{"formula": "Hf₂TiN", "sg": "Cmmm", "xc": "RPA@r²SCAN", "enthalpy of formation [eV per atom]": -0.81}
{"formula": "davemaoite (CaSiO₃)", "sg": "Pm-3m", "xc": "MACE-MPA-0 (machine-learned potential)", "enthalpy of formation [eV per atom]": -2.94, "measured": "CaSiO3 (P-1): formation enthalpy -1635 kJ/mol (298 K, Kubaschewski's thermochemical tables)"}
{"formula": "Sc₄RuCuAgGa", "sg": "R3m", "case": "1/1 superlattice", "xc": "DFT (PBEsol)", "density of states within about 0.4 eV of the Fermi energy [states/eV per atom]": 0.613}
{"formula": "Sc₂VPO₈", "sg": "P2/c", "case": "2/2 superlattice", "xc": "hybrid DFT (HSE06)", "ρ [g cm⁻³]": 3.740, "mean nearest-neighbour distance [angstrom]": 1.699, "length of lattice vector a [angstrom]": 5.558, "unit cell dimension b [angstrom]": 9.453, "lattice parameter c [angstrom]": 5.621, "β (conventional cell) [degrees]": 115.6}